Crystal	Symmetry	System	Method	Remark	Result	experiment
Cu$_{4}$In$_{3}$Sn	Pmm2	neutral Cu monovacancy (next to 2 Cu, 3 In and 4 Sn), 32-atom supercell	DFT (LDA)	-	near-Fermi-level density of states (DOS, window half-width ≈ 0.4 eV) 0.330 states/eV per atom	-
MgSSe$_{5}$Zn$_{5}$	Cm	-	r²SCAN0	-	computed largest gap near E$_{F}$ 3.708 eV; computed HOMO-LUMO gap 3.708 eV	-
(001)-oriented O$_{4}$ScTa surface	P2$_{1}$	t$_{film}$ = 15.4 Å	DFT-r2SCAN	-	surface energy γ 1.94 J/m^2	-
CaLaN$_{4}$	C2	neutral N interstitial, 24-atom supercell, elemental reference states	PET-OMAD-S (machine-learned potential)	-	defect formation enthalpy ΔH$_{f}$ 1.30 eV	-
benitoite-type BaO$_{9}$Si$_{4}$	-	-	DFT-r2SCAN	-	onset of the high-absorption region (α ≥ 10/μm) 7.682 eV; 589 nm reflectivity 6.269 %; RI at 589 nm 1.668; Im(ñ) at 589 nm 0.000; RI at 193 nm 1.893; Im(ñ) at 193 nm 0.017	-
CaMnF6	C2/m	(100) surface, 11.7 Å film	HSEsol	-	magnetic moment 0.38 μ_B/atom	-
Al$_{2}$S$_{6}$Y$_{3}$	C2/m	-	HSE03	-	computed E$_{gap}$ 0.00 eV	-
S$_{4}$Se$_{2}$Sn$_{3}$	R3	2D form, 1 monolayer	G0W0+BSE	-	electron–hole binding energy of the lowest direct excitonic state 0.790 eV; lowest dipole-allowed exciton energy 2.699 eV	-
(101)-oriented Ga$_{5}$PdRh$_{4}$ surface	P4/mmm	t$_{film}$ = 11.6 Å	DFT (LDA)	-	near-Fermi-level density of states (DOS, window half-width ≈ 0.2 eV) 0.468 states/eV per atom	-
(001)-oriented MgPtSc surface	Pnma	t$_{film}$ = 16.5 Å	DFT-PBEsol	-	surface energy γ 1.36 J/m^2	-
(001)-oriented CaMgS$_{2}$ surface	Cmcm	t$_{film}$ = 10.9 Å	rSCAN	-	valence band maximum below the vacuum level 5.47 eV	-
(001)-oriented Ba$_{3}$CaMg surface	Cmcm	t$_{film}$ = 9.3 Å	DFT-HSE06	-	near-Fermi-level density of states (DOS, window half-width ≈ 0.2 eV) 1.193 states/eV per atom	-
FeCoN2	P-4m2	-	PET-OMat-S (machine-learned potential)	-	volume 9.5 Å3/atom	-
(010)-oriented CN$_{2}$Zr$_{8}$ surface	C2/m	t$_{film}$ = 3.8 Å	DFT-r2SCAN	-	surface energy γ 1.98 J/m^2	-
(101)-oriented Mn$_{2}$Pd$_{3}$ surface	I4/mmm	t$_{film}$ = 9.0 Å	r²SCAN+rVV10	not the ground state	work function 4.14 eV	-
CrFe$_{17}$Ge$_{6}$	C2	-	DFT-r2SCAN	-	near-Fermi-level density of states (DOS, window half-width ≈ 0.4 eV) 0.534 states/eV per atom; spin polarization near the Fermi level -16.85 %; maximum site-projected spin moment 2.515 μB	-
Ag$_{7}$Ca$_{3}$Zn$_{2}$	C2/m	neutral Zn monovacancy, 36-atom supercell, elemental reference states	DFT-HSE06	doubtful: it includes the strain energy of another functional's geometry	defect formation enthalpy ΔH$_{f}$ 0.60 eV	-
SSeSnZn	R3m	2D form, layer count 2	rev-vdW-DF2	-	average nearest-neighbor distance 2.502 Å; vertical distance between the top and bottom atoms 12.87 Å; mean interlayer distance 7.979 Å	-
(11$\bar{2}$0)-oriented AlCCr$_{2}$ surface	R$\bar{3}$m	t$_{film}$ = 7.0 Å	DFT-PBEsol	-	computed E$_{gap}$ 0.00 eV	bulk AlCCr2 (MAX phase): band gap 0 eV (metallic, no gap)
CaGeNi	P4/nmm	Ga substituting for Ge, site fraction 1/8	r²SCAN+rVV10	-	near-Fermi-level density of states (DOS, window half-width ≈ 0.4 eV) 0.709 states/eV per atom	-
NbCu2	P6/mmm	-	r²SCAN+SOC	-	near-Fermi-level density of states (DOS, window half-width ≈ 0.2 eV) 0.277 states/eV per atom; ⟨v$_{F}$⟩ 5.791 10⁵ m/s	-
In$_{5}$Rh	Pmma	Tl substituting for In (site 2 of 4), site fraction 1/20	MS-B86bl	-	near-Fermi-level density of states (DOS, window half-width ≈ 0.4 eV) 0.353 states/eV per atom	-
BaRh$_{4}$Sn$_{6}$	I$\bar{4}$2m	-	DFT-r2SCAN	-	E$_{form}$ -0.57 eV/atom	-
perovskite CaO$_{3}$Ti	Pnma	Mg substituting for Ca, site fraction 1/8	DFT-PBEsol	-	computed largest gap near E$_{F}$ 2.494 eV; computed HOMO-LUMO gap 2.494 eV	undoped CaO3Ti (Pnma): band gap 3.24 eV (powder, diffuse reflectance)
CaAgCu2Ni2	Imm2	-	SevenNet-0 (machine-learned potential)	-	isotropic shear modulus μ (Hill approximation) 37.05 GPa; isotropic Young's modulus in the Voigt–Reuss–Hill (VRH) scheme 98.88 GPa; CaAgCu$_{4}$–CaAgNi$_{4}$ mixing energy (F$\bar{4}$3m endmembers as reference) -4.332 meV per atom; VRH Poisson's ratio 0.335; longitudinal wave speed c$_{L}$ in a polycrystal 4.503 km s⁻¹; polycrystalline shear wave velocity 2.245 km s⁻¹	-
FeNTi$_{3}$	Cmcm	S substituting for N, site fraction 1/6	DFT-PBEsol	-	energy of substitution 1.78 eV	-
KS$_{4}$SiY	P2$_{1}$	Zr substituting for Y, site fraction 1/4	DFT-HSE06	-	computed largest gap near E$_{F}$ 2.168 eV; computed HOMO-LUMO gap 1.435 eV; net μ$_{spin}$ per cell 1 μB; maximum site-projected spin moment 0.603 μB	-
Ca$_{4}$Mg$_{3}$	R$\bar{3}$	-	MEAM (force field)	-	volume 32.0 Å3/atom	-
SrCoSi	P4/nmm	(100) surface, 3.9 Å film	HSEsol	-	work function 3.95 eV	-
L12-ordered Fe$_{3}$Pt	-	-	HISS	doubtful: the run may have ended in a false, metastable or unconverged electronic or spin state	near-Fermi-level density of states (DOS, window half-width ≈ 0.4 eV) 0.594 states/eV per atom; spin polarization near the Fermi level -74.31 %; maximum site-projected spin moment 3.290 μB	ordered moment 2.7 μB (for Fe)
(100)-oriented BLiMgN$_{2}$ surface	I$\bar{4}$m2	t$_{film}$ = 7.6 Å	DFT (LDA)	doubtful: it includes the strain energy of another functional's geometry	surface energy γ 0.82 J/m^2	-
CdHg$_{3}$SSe$_{3}$	R3m	-	DFT-PBEsol	-	E$_{form}$ -0.31 eV/atom	-